First-principles data

Within PBEsol, SrCrO4 in P21/c is found to have an a of 6.689 Å, a unit-cell parameter b of 7.372 Å, a unit-cell edge length c of 8.550 Å, a density ρ of 3.984 g/cm^3, an average nearest-neighbor distance of 1.797 Å and an interaxial angle β in the conventional cell of 126.4 °. In experiments on it, a = 7.065, b = 7.376, c = 6.741 Å (monazite-type, P21/n setting, powder XRD, on the paper's own axes) and the density is 3.895 g/cm³ (monoclinic, 288 K).